Task: estimate the SevenNet-l3i5 (machine-learned potential) result for ScBi2FeO6 (R3).
Answer: Hill shear modulus 45.70 GPa, Young's modulus (Voigt–Reuss–Hill average) 119.5 GPa, stiffness matrix element C11 200.8 GPa, stiffness matrix element C12 109.1 GPa, stiffness matrix element C13 56.32 GPa and stiffness matrix element C33 131.3 GPa

Task: estimate the PET-MAD-S 1.6 (machine-learned potential) result for Mg₂Cd₄S₃Se₃ (P3m1).
Answer: Hill shear modulus 16.48 GPa, Young's modulus (Voigt–Reuss–Hill average) 44.87 GPa, stiffness matrix element C11 77.31 GPa, stiffness matrix element C12 45.91 GPa, stiffness matrix element C13 38.35 GPa and stiffness matrix element C33 85.84 GPa

Task: estimate the MACE-MPA-0 (machine-learned potential) result for TiAlSc₂O₆ (R32).
Answer: Hill shear modulus 45.15 GPa, Young's modulus (Voigt–Reuss–Hill average) 123.0 GPa, stiffness matrix element C11 265.1 GPa, stiffness matrix element C12 179.6 GPa, stiffness matrix element C13 89.87 GPa and stiffness matrix element C33 167.2 GPa

Task: estimate the PET-OMAD-S (machine-learned potential) result for TaVWC2 (R3m).
Answer: Hill shear modulus 125.3 GPa, Young's modulus (Voigt–Reuss–Hill average) 325.6 GPa, stiffness matrix element C11 456.7 GPa, stiffness matrix element C12 151.0 GPa, stiffness matrix element C13 195.3 GPa and stiffness matrix element C33 439.6 GPa

Task: estimate the DFT-PBE result for rock-salt germanium monosulfide (Fm3̄m).
Answer: Hill shear modulus 49.34 GPa, Young's modulus (Voigt–Reuss–Hill average) 117.6 GPa, stiffness matrix element C11 170.3 GPa, stiffness matrix element C12 10.24 GPa, stiffness matrix element C44 35.31 GPa and Voigt-Reuss-Hill Poisson ratio ν_VRH 0.192

Q: What does SevenNet-l3i5 (machine-learned potential) give for CoPt₃Ni₂ (C2/m)?
A: The Hill shear modulus is 72.58 GPa, the Young's modulus (Voigt–Reuss–Hill average) is 196.4 GPa, the Voigt-Reuss-Hill Poisson ratio ν_VRH is 0.353, the isotropic aggregate VP is 4.535 km s⁻¹, the transverse sound velocity vt of the polycrystalline aggregate is 2.162 km s⁻¹ and the Debye temperature from elastic wave velocities is 303.5 K.

Measurements on Sn (I41/amd) find a shear modulus of 21 GPa (polycrystal, rolled), a Young's modulus of 50 GPa and a Poisson's ratio of 0.33 (293 K, annealed).
Task: estimate the MACE-MPA-0 (machine-learned potential) result for tin (Fm3̄m).
Answer: Hill shear modulus 7.49 GPa, Young's modulus (Voigt–Reuss–Hill average) 21.42 GPa, stiffness matrix element C11 53.73 GPa, stiffness matrix element C12 49.22 GPa, stiffness matrix element C44 15.75 GPa and Voigt-Reuss-Hill Poisson ratio ν_VRH 0.430

Task: estimate the PET-OMAD-S (machine-learned potential) result for ordered Ge₀.₂Si₀.₈C (P3m1).
Answer: Hill shear modulus 165.9 GPa, Young's modulus (Voigt–Reuss–Hill average) 392.5 GPa, stiffness matrix element C11 450.8 GPa, stiffness matrix element C12 105.6 GPa, stiffness matrix element C13 61.23 GPa and stiffness matrix element C33 497.1 GPa

Task: estimate the PET-MAD-S 1.6 (machine-learned potential) result for InGa₂As₃ (P3m1).
Answer: Hill shear modulus 33.85 GPa, Young's modulus (Voigt–Reuss–Hill average) 85.30 GPa, stiffness matrix element C11 107.8 GPa, stiffness matrix element C12 36.22 GPa, stiffness matrix element C13 30.22 GPa and stiffness matrix element C33 124.4 GPa

Experimentally, Li2O (Fm-3m) has a Young's modulus of 140 GPa (ceramic), a C11 of 216 GPa, a C12 of 21.5 GPa (300 K, inelastic neutron scattering) and a C44 of 59 GPa (300 K, inelastic neutron scattering).
Task: estimate the DFT-PBE result for α-lithium oxide.
Answer: Hill shear modulus 64.14 GPa, Young's modulus (Voigt–Reuss–Hill average) 150.3 GPa, stiffness matrix element C11 198.8 GPa, stiffness matrix element C12 14.98 GPa and stiffness matrix element C44 50.24 GPa

Task: estimate the DFT-PBEsol result for InGaAlAs₃ (P3m1).
Answer: Hill shear modulus 35.08 GPa, Young's modulus (Voigt–Reuss–Hill average) 89.12 GPa, stiffness matrix element C11 116.3 GPa, stiffness matrix element C12 40.22 GPa and stiffness matrix element C13 34.74 GPa

In the lab, C (Fd-3m) shows a Young's modulus of 1140 GPa (single crystal, GHz ultrasonic interferometry). In the lab, C (diamond, Fd-3m) shows a shear modulus of 535 GPa (Voigt-Reuss-Hill average), a Poisson's ratio of 0.07 (298 K) and a Knoop hardness of 7000 kgf/mm² (natural).
Task: estimate the non-SCC DFTB (tight binding) result for carbon (Ia3̄).
Answer: Hill shear modulus 428.1 GPa, Young's modulus (Voigt–Reuss–Hill average) 916.2 GPa, E − E(R3̄) -166.7 meV per atom, Voigt-Reuss-Hill Poisson ratio ν_VRH 0.070 and Vickers hardness HV from an empirical formula 64.65 GPa